r2SCAN gives orthorhombic FeCaO3 a volume of 10.5 Å3/atom. r2SCAN gives Ag6ZnSn (Amm2) a volume of 17.7 Å3/atom. r2SCAN gives Sc6FeAl2 (Fm-3m) a volume of 21.4 Å3/atom. r2SCAN predicts that Ba5Sb3 (P63/mcm, No. 193) (NM calculation) has a volume of 43.6 Å3/atom. Experiment gives Cu2ZnSiS4 (Pmn21) a volume of 18.26 Å³/atom (296 K, diffraction). HSE06+D3 gives kesterite Cu2ZnSiS4 (I-4) a volume of 17.6 Å3/atom. Measurements on SrO (Fm-3m) find a volume of 14.99 Å³/atom (diffraction). PBE0 gives CsCl-type SrO a volume of 14.9 Å3/atom. r2SCAN+U gives Mn2PbO6 (P-31m, No. 162) a volume of 10.7 Å3/atom. r2SCAN gives La2NiOsO6 (R-3) a volume of 12.3 Å3/atom.